Calculated properties

Within GGA-PBEsol, tetragonal BaCaNb2O6 [P4/mmm] is found to have a volume of 13 Å³/atom.
monoclinic Zr2N2O [Cm] was studied in GGA-PBEsol, where its volume equals 12 Å³/atom.
Within GGA-PBE, trigonal Cu7Au2Zn3 [P321] is found to have a volume of 14 Å³/atom.
orthorhombic HfTa3Se5O3 [Pmm2] was studied in GGA-PBEsol, where its volume equals 19 Å³/atom.
Experimentally, MoSi2 (I4/mmm) has a volume of 13.42 Å³/atom (diffraction). Within r²SCAN, beta-MoSi2 [P6222] is found to have a volume of 13 Å³/atom.
Fe3Ni3Au2 [P2/m] was studied in PET-OMat-S (machine-learned potential), where its volume equals 13 Å³/atom.
In the lab, TlPbI3 (Cmcm) shows a volume of 40.81 Å³/atom (diffraction). Within AM05, TlPbI3 [Cmcm] is found to have a volume of 41 Å³/atom.
tetragonal HfSnO4 [I41/amd] was studied in LAK, where its volume equals 13 Å³/atom.